First-principles data

When Zn2InGaO5 (P63/mmc) is measured, the electron mass is 0.2 m_e (Seebeck coefficient against carrier density). GGA-PBEsol gives Zn2InGaO5 (#194) an average electron effective mass of 0.19 mₑ.

GGA-PBEsol predicts that PbHf2SiO8 (#3) (on the lattice of SnHf2SiO8) has a calculated E_g (direct) of 2.325 eV.

r²SCAN+D3(BJ) predicts that zinc silicon nitride (#187) has a volume of 11.4 Å^3/atom.

GW (G0W0@PBE) gives half-Heusler niobium iron antimonide (+4.5% shear strain between [001] and [110]) a calculated E_g (direct) of 0.816 eV.

PET-OMAD-S (machine-learned potential) predicts that ZrNb3C4 (#166) has a volume of 11.4 Å^3/atom.

PET-OMat-S (machine-learned potential) predicts that GaAlAs2 (#156) (remark: without LO-TO splitting) has a maximum zone-center phonon frequency (no LO-TO splitting) of 345 1/cm.

In experiments on Si0.75Ge0.25 (diamond-type random alloy, Fd-3m), the highest zone-centre phonon is 502 cm⁻¹ (film, 300 K, Raman scattering). GGA-PBEsol gives GeSi3 (#42) (-0.5% uniaxial strain along [001]) (remark: without LO-TO splitting) a maximum zone-center phonon frequency (no LO-TO splitting) of 501 1/cm.

GGA-PBEsol gives KHgAs (P63mc) (on the lattice of KSnAs) a mean NN distance of 2.806 angstrom and a ⟨d⟩ from the Hg site to its 3 NNs of 2.488 angstrom.

revPBE gives a 2D form of ZrVP2Cl2 a net magnetic moment μ of 0.16 μB/atom.

When WO3 (P4/ncc) is measured, a = 5.288, c = 7.863 Å (diffraction). When WO3 (P21/c) is measured, the density is 7.3 g/cm³. GGA-PBEsol predicts that tetragonal tungsten(VI) oxide (#130) has a unit-cell parameter a of 5.272 angstrom, a lattice parameter c of 7.832 angstrom, a density ρ of 7.074 g/cm^3, a mean NN distance of 1.837 angstrom, a shortest bond length from O to its first coordination sphere of 1.772 angstrom and a longest O bond length in the first coordination shell of 1.902 angstrom.

SCAN gives VNbO4 (P-4m2) (on the lattice of LuNbO4) (remark: doubtful: so small a gap may close between the k-points) a calculated E_g of 0.03 eV.

LDA (VWN) predicts that SnGeSe4 (#10) (+2% uniaxial strain along [001]) (remark: doubtful) has a D(E) averaged from about 0.2 eV below to about 0.2 eV above E_F of 0.205 states/eV per atom.

GGA-PBEsol predicts that NbCrAlC (#186) has a volume of 12.6 Å^3/atom.

In experiments on unstrained CuAl0.5Ga0.5O2 (alloy, R-3m), the band gap is 2.84 eV (optical absorption). B3LYP gives Cu2GaAlO4 (#164) (+3.6% biaxial strain in the (10-10) plane, other dimensions held) a calculated E_g of 2.85 eV.

vdW-DF-cx gives MoMn6Co (#187) a volume of 11.1 Å^3/atom.

PW91 predicts that Fe3GaB (Pm-3m) (spins alternating (111) planes) has a net magnetic moment μ of 0.00 μB/atom.

revPBE+D3(BJ) predicts that layered hexagonal aluminum nitride (#194) has an energy relative to zinc blende of 57.67 meV atom⁻¹.

As measured, GaP (F-43m) has a highest zone-centre phonon of 364.8 cm⁻¹ (far-infrared ellipsometry). GGA-PBEsol predicts that GaP (R-3m) (remark: without LO-TO splitting) has a maximum zone-center phonon frequency (no LO-TO splitting) of 459 1/cm.

r²SCAN predicts that a 2D form of phosphorus has a conduction band minimum below the vacuum level of 4.13 eV.

MACE-MPA-0 (machine-learned potential) predicts that MgZnGe2O6 (#146) (-2% biaxial strain in the (0001) plane) has an E_strained − E_unstrained of 10.93 meV atom⁻¹ and an average in-plane normal stress (+ tensile, − compressive) of -8.800 GPa.

revPBE predicts that TaNbVN3 (#187) (P-6m2 order with 14% unlike pairs) (remark: doubtful: it includes the strain energy of another functional's geometry) has a formation energy per atom of -1.17 eV atom⁻¹.

r²SCAN gives a 2D form of ScTeCl (-1% uniaxial strain along a shortest lattice vector) a conduction band minimum below the vacuum level of 4.92 eV.

SevenNet-0 (machine-learned potential) predicts that Al6P3AsSb2 (#6) has a Debye temperature Θ_D from the average sound velocity of 334.0 K.

rev-vdW-DF2 predicts that Pd3NiTe4 (#160) has a volume of 22.1 Å^3/atom.

Measurements on unstrained Sr2RuO4 (I4/mmm) find a volume of 13.63 Å³/atom (295 K, diffraction). GGA-PBEsol predicts that layered perovskite Sr2RuO4 (I4/mmm) (-0.75% biaxial strain in the (001) plane) has a volume of 13.2 Å^3/atom.

GGA-PBEsol predicts that LAO (#74) (remark: without LO-TO splitting) has a maximum zone-center phonon frequency (no LO-TO splitting) of 755 1/cm.

As measured, unstrained Cs2PtCl6 (cubic I1_1, Fm-3m) has a refractive index of 1.757 (at 589 nm). GGA-PBE gives cesium chloroplatinate (#225) (-1.5% uniaxial strain along [001]) a lowest optical phonon frequency at Γ (imaginary shown as negative) of 41.62 1/cm, an average ε_∞ of 2.936, an orientationally averaged refractive index in the long-wavelength limit of 1.713 and a n_e − n_o of 0.000.

GGA-PBEsol predicts that ScPb2NbO6 (#38) (+1% biaxial strain in the (001) plane) has a lowest optical phonon frequency at Γ (imaginary shown as negative) of 40.96 1/cm, an average ε_∞ of 6.287 and an orientationally averaged refractive index in the long-wavelength limit of 2.507.

In the lab, MgZn3Te4 (alloy, F-43m) shows a band gap of 2.4 eV (UV-vis-NIR transmittance). HSE06@PBE predicts that MgZn3Te4 (I-42m) has a calculated E_g (direct) of 2.326 eV.

r²SCAN predicts that Ga2PN (P-4m2) has a formation energy per atom of -0.33 eV atom⁻¹.

GGA-PBEsol predicts that Cd2Bi (#191) (remark: doubtful: it includes the strain energy of another functional's geometry) has a formation energy per atom of 0.15 eV atom⁻¹.

MACE-MPA-0+D3(BJ) (machine-learned potential) gives zirconium silicon sulfide (#129) a lowest optical phonon frequency at Γ (imaginary shown as negative) of 145.1 1/cm.